rhodium germanide(11-20) surface [#186], 5.6 Å thick by DFT-PBE -> DOS within ~0.4 eV of E<sub>F</sub> 0.752 states/eV per atom
Sc<sub>5</sub>InYN<sub>7</sub> [#8] by DFT-PBE -> enthalpy of formation -1.76 eV atom⁻¹
zinc orthotitanate [#95], neutral H<sub>i</sub>, vs. pure elements, 28 atoms/cell by DFT-PBEsol -> defect formation energy 1.06 eV
Sc2Al [P63/mmc], (10-10) surface, 12.7 Å film by DFT-PBE -> mean nearest-neighbour distance 2.879 Å, slab thickness d between the centres of the outermost atoms 11.38 Å, minimum interatomic distance 2.727 Å
chromium(0 0 1) surface [#229], 10.0 Å thick by MEAM (force field) -> surface energy 2.36 J/m² [expt.: Cr (bcc, Im-3m): mean surface energy = 2.2 J/m²]
tin dioxide(10-10) surface [#152], 7.6 Å thick by DFT-r2SCAN (remark: doubtful: it includes the strain energy of another functional's geometry) -> surface energy 0.81 J/m²
MoW<sub>2</sub>Si<sub>6</sub>(0 0 1) surface [#21], 6.6 Å thick by vdW-DF-C09 (remark: doubtful: it includes the strain energy of another functional's geometry) -> surface energy 2.59 J/m²
PbFCl-type SrFBr(1 0 0) surface, 10.4 Å thick by DFT-r2SCAN -> E<sub>vac</sub> − E<sub>CBM</sub> 1.13 eV
zinc-blende CdTe [F-43m], neutral Cd vacancy, 32-atom cell by DFT-PBEsol -> average outward breathing displacement of the defect's nearest neighbours -0.291 Å, max. displacement of host atoms 0.291 Å
NiAl2 [P-3m1] by DFT-PBEsol -> DOS within ~0.2 eV of E<sub>F</sub> 0.415 states/eV per atom
Ga2NP [R3m], neutral N-on-P antisite, 28-atom cell, from the pure elements by PET-MAD-S 1.6 (machine-learned potential) -> defect formation energy -0.55 eV
niobium diarsenide(1 0 0) surface [#12], 4.1 Å thick by AM05 -> calculated band gap E<sub>g</sub> 0.00 eV [expt.: bulk NbAs2 (C2/m): band gap = 0 eV (a metal, no gap)]